According to PBE, tetragonal MnCuCo₂Pt₂Ni₂ in P4/mmm has a net spin moment of 1.04 μ_B/atom.
According to PBE+D3, hexagonal AlBNAs in P6̄m2 has a shear modulus (VRH average) of 42.88 GPa, a Hill Young's modulus E_H of 107.1 GPa, an elastic stiffness constant C11 of 375.7 GPa, an elastic stiffness constant C12 of 132.4 GPa and an elastic stiffness constant C13 of 3.63 GPa.
In the lab, InN (P63mc) shows a volume of 15.39 Å³/atom (diffraction). At the SevenNet-l3i5 (machine-learned potential) level, hexagonal indium(III) nitride shows a cell volume per atom of 16.1 Å3/atom.
At the PBE level, orthorhombic magnesium cadmium telluride (MgCd₃Te₄) in Amm2 shows a calculated E_g^dir of 0.924 eV.
According to PBEsol, Sn3Se2Te in P-3m1 (remark: without LO-TO splitting) has a top zone-centre optical mode of 152 1/cm.
In experiments on Ga2O3 (C2/m) at ambient pressure, the volume is 10.44 Å³/atom (273 K, diffraction). According to GFN1-xTB (tight binding), alpha-Ga2O3 in R-3c (at 6 GPa) has a cell volume per atom of 10.0 Å3/atom.
At the PBEsol level, orthorhombic Ti-Al compound Ti₃Al₅ in Pmmm (biaxially strained by +1% in the (010) plane) shows a longest Al–neighbour distance in the first coordination sphere of 2.930 Å and a strain perpendicular to the (010) plane of -0.772 %.
At the PBEsol level, rhombohedral Li₂NbAsO₆ in R3 (uniaxial strain ε = -1.5% along [0001]) shows an avg. transverse strain ε_T of 0.103 %.